Calculated properties

With DFT (PBE), we obtain for Co3NiSi8 (space group R-3m) (-2% uniaxial strain along [1-100]) a mean transverse strain of 0.649 %.
With PET-MAD-S 1.6 (machine-learned potential), we obtain for trigonal Al$_{2}$As$_{3}$Ga (space group #156) (cell parameters taken from GaAl$_{2}$P$_{3}$) a lowest optical phonon at the zone centre (negative if imaginary) of 54.56 cm⁻¹.
Calculations on hcp Rh (space group P63/mmc) with MEAM (force field) yield a volume of 13.7 Å³ per atom. Experiment gives Rh (Fm-3m) a volume of 13.75 Å³/atom (diffraction).
Calculations on Ti2NbVO8 (space group Pmmm) (+2% biaxial strain in the (100) plane) with DFT (PBEsol) yield a longest distance from O to its first shell of neighbours of 2.048 Å and a strain normal to the (100) plane of -1.386 %.
With PET-OMAD-S (machine-learned potential), we obtain for hexagonal IrLi (space group #187) a formation energy of -0.18 eV per atom.
With DFT (LDA), we obtain for PbSiS4 (space group P-4m2) an elastic constant C33 of 33.03 GPa, an elastic constant C44 of 10.87 GPa and a Poisson's ratio (Hill average) of 0.311.
Calculations on orthorhombic CoCu$_{2}$Ni (space group #25) (+2% axial strain along [100] at fixed cross-section) with DFT (PBE) yield a mean distance to the nearest neighbour of 2.493 Å, a shortest distance from Cu to its first shell of neighbours of 2.504 Å and a longest distance from Cu to its first shell of neighbours of 2.643 Å.
With PBE+rVV10L, we obtain for WC-type niobium nitride a formation energy of -1.28 eV per atom. Experimentally, NbN (hexagonal) has a formation enthalpy of -56.8 kcal/mol.
With SevenNet-l3i5 (machine-learned potential), we obtain for hcp Co (space group P63/mmc) (started as P-3m1) an energy relative to the hcp structure of 0.00 meV/atom.
Calculations on B1 calcium oxide with TPSS yield a calculated smallest direct gap of 4.143 eV. Experiment gives it a smallest direct gap of 6.88 eV (NaCl type, single crystal, 2 K, direct gap at X point).
Calculations on monoclinic MnN$_{3}$Th$_{2}$ (space group #12) with DFT (r2SCAN) yield a lattice constant a of 5.232 Å, a lattice constant b of 12.70 Å, a lattice constant c of 3.594 Å, a density of 10.72 g/cm³, a mean distance to the nearest neighbour of 2.137 Å and a β of the conventional cell of 133.3 °. As measured, MnN3Th2 (U2CrN3 type, Immm) has a density of 10.796 g/cm³ (X-ray density, X-ray diffraction).
Calculations on hexagonal lutetium oxide with DFT (r2SCAN) (remark: doubtful: it includes the strain energy of another functional's geometry) yield a formation energy of -3.81 eV per atom. When Lu2O3 (C-type, Ia-3) is measured, the formation enthalpy is -1878 kJ/mol.
Calculations on trigonal CoGe$_{2}$MnMo$_{2}$ (space group #156) with vdW-DF-cx yield a density of states within about 0.2 eV of the Fermi level of 0.652 states/eV per atom, a spin polarisation near the Fermi level of -0.25 % and a largest spin moment on one atom of 2.670 μB.
With rSCAN, we obtain for rhombohedral Al$_{2}$Ga$_{3}$N$_{2}$Sb$_{3}$ (space group #160) (remark: doubtful: it includes the strain energy of another functional's geometry) a formation energy of -0.06 eV per atom.
With rev-vdW-DF2, we obtain for cubic BAs (space group F-43m) a bulk modulus of 130 GPa. Experiment gives it a bulk modulus of 148 GPa (zinc blende).
Calculations on monoclinic Bi$_{3}$SbSe$_{3}$Te$_{3}$ (space group #8) with SevenNet-l3i5 (machine-learned potential) yield a formation energy of -0.28 eV per atom.
With DFT (r2SCAN), we obtain for orthorhombic AlAs$_{2}$Ga$_{2}$Sb (space group #44) (remark: without LO-TO splitting) a highest zone-center phonon of 362 cm⁻¹.
With optB88-vdW, we obtain for cubic AlNb$_{6}$Sb (space group #200) a density of states within about 0.2 eV of the Fermi level of 1.308 states/eV per atom.
With DFT (PBE), we obtain for monoclinic As$_{2}$H$_{2}$O$_{10}$PbRu$_{2}$ (space group #12) (remark: not the ground state) a magnetic moment of 0.12 μB per atom.
Calculations on orthorhombic B$_{2}$Mn$_{3}$O$_{8}$Ti (space group #26) with PBE+U yield a volume of 10.9 Å³ per atom.
With DFT (LDA), we obtain for TiNbAl4 (space group Amm2) (remark: doubtful: it includes the strain energy of another functional's geometry) a formation energy of -0.33 eV per atom.
Calculations on monoclinic Mo3ReS4Te4 (space group #6) (pressure: 2 GPa) with SCAN yield a calculated band gap of 0.00 eV.
Calculations on zinc-blende SiGe (space group F-43m) with optB88-vdW yield a formation energy of 0.05 eV per atom.
With DFT (PBE), we obtain for trigonal Al$_{3}$InN$_{4}$ (space group #156) (at 2 GPa) a hole mass (harmonic mean over directions) of 0.733 m_e.